δ-gallium monoselenide, nanosheet, 3 layers by HSE06@PBE → computed minimum vertical band gap 2.120 eV [measured: GaSe (P63mc): band gap 3.5 eV (film, 1 layer, 77 K, scanning tunnelling spectroscopy)]